DFT (PBEsol) run on Ni (Im3̄m) finished: volume = 10 Å3/atom; vs experiment: Ni (Fm-3m): volume 10.94 Å³/atom (diffraction)
HSE06@PBE run on AlAs₈Ga₇ (P3m1) finished: calculated min. direct gap = 1.309 eV
DFT (PBE) run on δ′-NNb (P6₃/mmc) finished: N(E) within ~0.2 eV of E_F = 0.198 states/eV per atom, ⟨v_F⟩ = 4.734 10⁵ m/s
DFT-LDA run on Cl₄F₄HfZr (P2) (remark: without LO-TO splitting) finished: ω_max(Γ) = 676 1/cm
DFT (PBEsol) run on AlCHfW (P6̄m2) finished: volume = 14 Å3/atom
DFT (PBE) run on MgPtSe₂ (C2/m) finished: density = 7.230 g/cc, nearest-neighbor distance averaged over all atoms = 2.572 angstrom, lattice constant a = 8.386 angstrom, b = 3.785 angstrom, cell parameter along the c axis = 5.790 angstrom, angle between the a and c axes of the conventional cell = 109.4 °
WC run on alpha-Co (P6₃/mmc) finished: N(E) within ~0.2 eV of E_F = 0.851 states/eV per atom, spin polarization near the Fermi level = -62.07 %, maximum atom-resolved spin moment = 1.582 μB; vs experiment: ordered moment 1.71 μB (powder, for Co)
DFT (PBE) run on HfO₄S₄Sn₃ (Cmmm) finished: volume = 17 Å3/atom
DFT (PBE) run on F₇Rb₃Ti (P4/mbm), -1.5% [100] uniaxial strain (remark: doubtful: the differences between the cells may be largely numerical noise or rounding) finished: hole effective mass (harmonic mean over directions) = 5.001 m0
SCAN run on ZnO (F-43m) finished: volume = 12 Å3/atom; vs experiment: ZnO (P63mc): volume 11.90 Å³/atom (293 K, diffraction)
HSE06@PBE run on AgCl₆GaK₂ (Fm3̄m), -1.5% biaxial strain in (111), no Poisson relaxation finished: calculated min. direct gap = 2.013 eV
DFT (PBE) run on CNbTi (P3m1), -1.5% biaxial strain in (0001), no Poisson relaxation finished: nearest-neighbor distance averaged over all atoms = 2.136 angstrom, shortest C nearest-neighbour distance = 2.116 angstrom, longest center-to-vertex distance in the C coordination polyhedron = 2.174 angstrom